{"formula": "Na2SiN2", "sg": "Ibam", "xc": "HSE06", "calculated bandgap [eV]": 3.65}
{"formula": "ClO₂U", "sg": "#12", "xc": "r2SCAN+rVV10", "calculated bandgap [eV]": 1.08}
{"formula": "F₂KOTl", "sg": "#123", "xc": "HSE06", "calculated bandgap [eV]": 1.39}
{"formula": "AsTiV", "sg": "#139", "xc": "r2SCAN", "calculated bandgap [eV]": 0.00}
{"formula": "NaMgF₃ (sodium magnesium fluoride)", "sg": "#161", "xc": "PBE0", "calculated bandgap [eV]": 9.82}
{"formula": "LiInS₂ (lithium thioindate)", "sg": "#8", "xc": "an optimally tuned hybrid with spin-orbit coupling", "calculated bandgap [eV]": 3.49, "measured": "LiInS2 (orthorhombic wurtzite-type (beta-NaFeO2 type), Pna21): band gap 3.57 eV (single crystal, 300 K, optical absorption edge)"}
{"formula": "Cl₇Cs₃Mg₂", "sg": "#139", "xc": "HSE06", "calculated bandgap [eV]": 5.88}
{"formula": "KTlSe2", "sg": "I4/mcm", "xc": "HSE06", "calculated bandgap [eV]": 1.85}
{"formula": "NaBF₄ (sodium tetrafluoroborate)", "sg": "#215", "xc": "DD-r2SCANH", "calculated bandgap [eV]": 14.89}
{"formula": "Li₃O₁₂Sc₃Te₂", "sg": "#1", "xc": "HSE06", "calculated bandgap [eV]": 5.44}
{"formula": "ordered U₂Zr₀.₅Ti₀.₅", "sg": "#47", "xc": "r2SCAN", "calculated bandgap [eV]": 0.00}
{"formula": "CeO₃Rb₂", "sg": "#12", "xc": "HSE06", "calculated bandgap [eV]": 4.06}
{"formula": "Co4Rh", "sg": "I4/m", "xc": "r2SCAN", "calculated bandgap [eV]": 0.00}
{"formula": "CoGe₂NaO₆", "sg": "#15", "xc": "r2SCAN+rVV10", "calculated bandgap [eV]": 1.61}
{"formula": "At₄RaSr", "sg": "#6", "xc": "r2SCAN", "calculated bandgap [eV]": 3.16}
{"formula": "Al₂Be₁₆C₁₁Si₂", "sg": "#164", "xc": "r2SCAN", "calculated bandgap [eV]": 0.80}